{"compound": "Hf2CoNiSi2Ge2", "space_group": "P1", "system": "P1 order with 50% unlike pairs", "method": "AM05", "remark": "doubtful: it includes the strain energy of another functional's geometry", "formation energy [eV/atom]": -0.60}
{"compound": "Mo4AuGeC2", "space_group": "P-6m2", "system": "-0.8% uniaxial deformation along [11-20]", "method": "MS0", "density of states within about 0.2 eV of the Fermi level [states/eV per atom]": 0.540}
{"compound": "Ag2ZnSiS4", "space_group": "Pc", "system": "+1.5% uniaxial strain along [010]", "method": "r2SCAN", "hole mass (harmonic mean over directions) [m_e]": 0.908, "energy relative to the unstrained cell [meV/atom]": 0.765, "uniaxial stress, positive in tension [GPa]": 0.833}
{"compound": "Cu2HgSiS4", "space_group": "I-42m", "method": "PBEsol", "remark": "without LO-TO splitting", "highest zone-center phonon [cm-1]": 500}
{"compound": "SnGe3Si6", "space_group": "Imm2", "system": "+1.5% shear strain between [001] and [010]", "method": "HSE06", "mean distance to the nearest neighbour [Å]": 2.402, "shortest distance from Ge to its first shell of neighbours [Å]": 2.395, "longest distance from Ge to its first shell of neighbours [Å]": 2.584}
{"compound": "C3H12InN", "space_group": "R3m", "system": "at a pressure of 3 GPa", "method": "PET-MAD-S 1.6+D3(BJ) (machine-learned potential)", "volume [Å³/atom]": 8.7}
{"compound": "A15 Nb3Te", "method": "r2SCAN", "volume [Å³/atom]": 18.3}
{"compound": "MoO3", "space_group": "Cmcm", "system": "(100) biaxial strain, ε = +0.8%", "method": "HSE06", "calculated band gap [eV]": 1.09, "experiment": "unstrained MoO3 (orthorhombic alpha-MoO3, Pnma): band gap 3.2 eV"}
{"compound": "RuCo2Pt5Ni2", "space_group": "P2/m", "method": "PBEsol+SOC", "magnetic moment [μB/atom]": 0.63}
{"compound": "MnFeCo4Ga2", "space_group": "P4/mmm", "method": "PBEsol+SOC", "density of states within about 0.2 eV of the Fermi level [states/eV per atom]": 0.396, "largest spin moment on one atom [μB]": 2.785, "largest orbital moment on one atom, in size [μB]": 0.050}
{"compound": "Rh3AgCu2Al2", "space_group": "Pmmm", "system": "+1.6% uniaxial deformation along [010]", "method": "rVV10", "density of states within about 0.2 eV of the Fermi level [states/eV per atom]": 0.381}
{"compound": "Tl2ZnF4", "space_group": "I4/mmm", "system": "(001) biaxial strain, ε = +2%", "method": "PBEsol", "volume [Å³/atom]": 16.9}